{"compound": "ZnNiPtHf", "space_group": "F-43m, #216", "system": "+2% biaxial strain in the (111) plane, other dimensions held", "method": "r2SCAN", "lowest optical-branch frequency at the BZ center (negative for an imaginary mode) [cm^-1]": 87.86}
{"compound": "Zr4In2BN", "space_group": "P-3m1", "method": "PBEsol", "computed VBM–CBM gap [eV]": 0.0}
{"compound": "Zn3PdPt2Zr3", "space_group": "P-62m, #189", "method": "HSE06", "remark": "doubtful: it includes the strain energy of another functional's geometry", "enthalpy of formation [eV atom⁻¹]": -0.9}
{"compound": "Bi2STeF2", "space_group": "P3m1", "method": "optPBE-vdW", "enthalpy of formation [eV atom⁻¹]": -1.3}
{"compound": "NaSbS", "space_group": "P21/m", "method": "TASK", "me* [m0]": 0.13}
{"compound": "AgScSe2", "space_group": "P3m1, #156", "system": "on the lattice of ScAgS2", "method": "TPSSh", "computed minimum vertical band gap [eV]": 2.071}
{"compound": "ZrO2 (zirconia)", "space_group": "Pca21, #29", "method": "r2SCAN", "ρ_calc [g/cm3]": 5.986, "average distance from each atom to its closest neighbor [Å]": 2.068, "unit-cell edge length a [Å]": 5.287, "b [Å]": 5.073, "c [Å]": 5.098, "⟨d⟩ from the Zr site to its 7 NNs [Å]": 2.166, "experimental value": "a = 5.26, b = 5.068, c = 5.077 Å (diffraction, on the paper's own axes); ZrO2 (phase not stated): density 6.1 g/cm³ (structural zirconia ceramic)"}
{"compound": "LaSr2SbO6", "space_group": "C2/m, #12", "method": "optB88-vdW", "volume [Å³ per atom]": 16}
{"compound": "Mn4TiSc", "space_group": "F-43m, #216", "system": "-2% biaxial strain in the (111) plane", "method": "PBEsol", "magnetic moment [Bohr magnetons per atom]": 0.2}
{"compound": "MgCN2 (magnesium cyanamide)", "space_group": "P63/mmc, #194", "system": "+2.25% shear strain between [1-100] and [11-20]", "method": "B1WC", "computed VBM–CBM gap [eV]": 4.8}
{"compound": "HfTa2C3", "space_group": "Immm, #71", "method": "r2SCAN", "ρ_calc [g/cm3]": 13.88, "average distance from each atom to its closest neighbor [Å]": 2.247, "unit-cell edge length a [Å]": 3.194, "b [Å]": 4.510, "c [Å]": 9.577, "⟨d⟩ from the Hf site to its 6 NNs [Å]": 2.273}
{"compound": "ZnCaSi", "space_group": "P4/nmm, #129", "method": "LDA", "volume [Å³ per atom]": 19}